Computed values

MnCuF6 (R-3)
functional: LDA
remark: not the ground state; doubtful: the cell isn't fully relaxed
atomic volume: 10.2 Å³ per atom

NaSr₂InI₄Br₂ (P1)
functional: PBEsol
B0: 17 GPa

Nb₄ZnC₂P (P6̄m2)
functional: r2SCAN+SOC
atomic volume: 14.1 Å³ per atom

BaSrIn4O8 (P-31m)
functional: EV93
remark: doubtful
directionally averaged hole effective mass (harmonic mean): 3.432 m_0

TiNbMoZn (P4mm), -1% uniaxial strain along [001]
functional: r²SCAN
lattice parameter along the a axis: 3.268 Å
c-axis lattice parameter: 5.965 Å
D_calc: 7.872 g/cm³
mean NN distance: 2.731 Å
distance from molybdenum to the closest atom in its first coordination shell: 2.727 Å
distance from molybdenum to the furthest atom in its first coordination sphere: 3.268 Å

CaCoAuGe₂ (F222)
functional: LDA
magnetic moment: 0.22 Bohr magnetons per atom

LaIr2Al2B (P4/mmm)
functional: r²SCAN
formation enthalpy: -0.74 eV per atom

B2 CoAl (Pm3̄m)
functional: MS-B86bl
density of electronic states g(E) within roughly 0.4 eV on either side of the Fermi level: 0.450 states/eV per atom

ZrRh (Cmcm)
functional: r²SCAN
density of electronic states g(E) within roughly 0.2 eV on either side of the Fermi level: 0.701 states/eV per atom
average electron speed at the Fermi level: 4.050 10⁵ m/s
unscreened plasma energy averaged over polarisation directions: 4.444 eV
bulk resistivity × MFP, directional mean: 11.80 10⁻¹⁶ Ω m²

ScInAl₂N₄ (Cm)
functional: PBEsol
formation enthalpy: -1.03 eV per atom

ScTi₅W₂Zn₄ (I4/mmm)
functional: PBEsol
lowest q = 0 optical phonon frequency ν_opt (minus sign if imaginary): 82.28 cm-1

CsTlK2I4 (P2/m)
functional: HSE06
theoretical smallest direct gap: 4.324 eV

ZnSiP2 (Pna21)
functional: vdW-DF2
formation enthalpy: -0.33 eV per atom
expt.: ZnSiP2 (I-42d): formation enthalpy = -123.9 kJ/mol

Pd₆CuAu₂Zn₃ (Cmmm)
functional: vdW-DF2
atomic volume: 16.8 Å³ per atom

Sc₃In₃GaN₇ (R3m)
functional: LDA
me*: 0.29 m_0

ZnAl₄As₄S (R3m), +0.8% biaxial strain in the (0001) plane
functional: r²SCAN
lattice parameter along the a axis: 4.019 Å
c-axis lattice parameter: 48.38 Å
D_calc: 3.718 g/cm³
mean NN distance: 2.410 Å
distance from aluminum to the closest atom in its first coordination shell: 2.284 Å
distance from aluminum to the furthest atom in its first coordination sphere: 2.472 Å

ZnCd₂C₃N₆ (C2/m)
functional: r²SCAN
D_calc: 4.622 g/cm³
mean NN distance: 1.497 Å
lattice parameter along the a axis: 5.967 Å
unit cell dimension b: 10.34 Å
c-axis lattice parameter: 5.174 Å
angle between the a and c axes of the conventional cell: 112.6 degrees

Ba₂IrCu (R3m), -0.75% biaxial strain in the (0001) plane
functional: PBEsol
theoretical band gap Eg: 0.00 eV

VAg₃Cu₂ (P4/mmm)
functional: PET-MAD-S 1.6 (machine-learned potential)
remark: not the ground state; without LO-TO splitting
maximum zone-center phonon frequency (no LO-TO splitting): 230 cm-1

Ti₂Ag₅Au (Cmmm)
functional: EAM (force field)
B0: 117 GPa

wurtzite MgTe, -1% uniaxial strain along [11-20]
functional: LAK
atomic volume: 34.5 Å³ per atom
expt.: unstrained MgTe (P63mc): volume = 33.00 Å³/atom (diffraction)

CsCuAlF₆ (C2)
functional: PBEsol
lowest q = 0 optical phonon frequency ν_opt (minus sign if imaginary): 57.24 cm-1

Sr2MnO3 (Immm), +0.5% uniaxial strain along [010]
functional: r²SCAN
density of electronic states g(E) within roughly 0.2 eV on either side of the Fermi level: 0.103 states/eV per atom
spin polarization P close to the Fermi level: 5.15 %
maximum spin magnetic moment on a single atom: 3.232 μ_B
strain energy: 0.193 meV atom⁻¹
stress along the uniaxial loading direction (positive for tension): 0.998 GPa

FrPdS₂ (Cmcm)
functional: HISS
atomic volume: 37.6 Å³ per atom

CsLiZnSe₂ (I4̄m2)
functional: PBEsol
formation enthalpy: -1.09 eV per atom

Fe3AlNi2 (P3m1)
functional: PBEsol
remark: doubtful; without LO-TO splitting
maximum zone-center phonon frequency (no LO-TO splitting): 393 cm-1

Ca₄GeSe₅ (I4)
functional: MS2
remark: doubtful: it includes the strain energy of another functional's geometry
formation enthalpy: -1.73 eV per atom

CuInSiTe₃Se (P1)
functional: PBEsol
formation enthalpy: -0.19 eV per atom

CuAg₂C₃N₃S₃ (Cm), +2.4% biaxial strain in the (001) plane
functional: r2SCAN+D3(BJ)-ATM
average electronic part of the relative permittivity: 3.633
n∞ (orientational average): 1.906

BeCdO2 (P-4m2)
functional: RPA@r2SCAN
ΔE relative to Pmn21: 92.05 meV atom⁻¹

K3Ag3Bi2 (R-3m)
functional: r2SCAN-L
remark: doubtful
directionally averaged hole effective mass (harmonic mean): 0.577 m_0

BaAgZn₂Ga (Imm2)
functional: PET-OMAD-S (machine-learned potential)
formation enthalpy: -0.24 eV per atom